We ran PBE+D3(BJ) on VPt2Se6 (C2/m) (-3% biaxial strain in the (001) plane) and found that its magnetic moment is 0.1 μB per atom.

We ran LDA on RhPt (R-3m) and found that its density is 17.60 g/cm³, its mean distance to the nearest neighbour is 2.703 Å, its lattice constant a is 2.716 Å and its mean distance from the Rh site to its 12 nearest neighbours is 2.709 Å.

When CdSe (cadmium selenide) (No. 154) is calculated with LDA, the bulk modulus is 32 GPa. Experiment gives CdSe (P63mc) a bulk modulus of 53.4 GPa.

When ZnSn$_5$O$_6$ (zinc tin oxide) (No. 99) is calculated with vdW-DF-C09, the volume is 17 Å³ per atom.

We ran SevenNet-0+D3(BJ) (machine-learned potential) on zinc blende InP (No. 216) (uniaxially strained by -1.5% along [110]) and found that its lowest optical phonon at the zone centre (negative if imaginary) is 278.6 cm⁻¹.

We ran PBE on In$_3$Sb$_3$P$_4$As$_2$ (No. 8) and found that its density of states within about 0.4 eV of the Fermi level is 0.215 states/eV per atom.

When Zr$_3$O (zirconium oxide) (No. 182) (under biaxial strain of +1.5% in the (10$\bar{1}$0) plane) is calculated with PBEsol, the lattice constant c is 5.236 Å, the density is 6.792 g/cm³, the mean distance to the nearest neighbour is 2.251 Å, the shortest distance from Zr to its first shell of neighbours is 2.250 Å, the longest distance from Zr to its first shell of neighbours is 2.284 Å and the strain normal to the (10-10) plane is -1.397 %. Experimentally, Zr3O (P6322) has a = 5.617, c = 5.185 Å (powder, doped, neutron diffraction).

We ran PBEsol on InAlN$_2$ (indium aluminum nitride) (No. 156) and found that its hole mass (harmonic mean over directions) is 0.400 m_e.

When WMo (R3) (-3.6% biaxial strain in the (10-10) plane, other dimensions held) is calculated with AM05, the density of states within about 0.2 eV of the Fermi level is 0.520 states/eV per atom.

When RuSbAs (Pmn21) is calculated with PBE, the shear modulus (Hill average) is 88.79 GPa and the Young's modulus (Hill average) is 217.5 GPa.

We ran GFN1-xTB (tight binding) on NbS2 (R3m) (at 8 GPa) and found that its density of states within about 0.2 eV of the Fermi level is 1.208 states/eV per atom, its mean Fermi velocity is 1.533 10⁵ m/s and its enthalpy relative to the trigonal prismatic (2H) structure is -25.48 meV/atom.

We ran r2SCAN on A15 V$_3$Au and found that its density of states within about 0.2 eV of the Fermi level is 1.590 states/eV per atom.